Computed values

HSE06 run on MoTlOCl₄ [C2] finished: net magnetization = 0.14 μB/atom
HSE06 run on monoclinic Cu2SiS3 [Cc], +1.8% shear strain between [010] and [100] finished: calculated minimum direct energy gap = 2.514 eV, E_strain = 0.688 meV atom⁻¹, shear stress τ = 0.693 GPa [observed: unstrained Cu2SiS3 (Cc): band gap = 2.56 eV (powder)]
rev-vdW-DF2 run on CaIrSn₃ [I4mm] (remark: doubtful: it includes the strain energy of another functional's geometry) finished: ΔHf = -0.23 eV per atom
AM05 run on Ca₄SbTe₂Cl [I4/mmm] (remark: doubtful) finished: average electron effective mass = 0.35 mₑ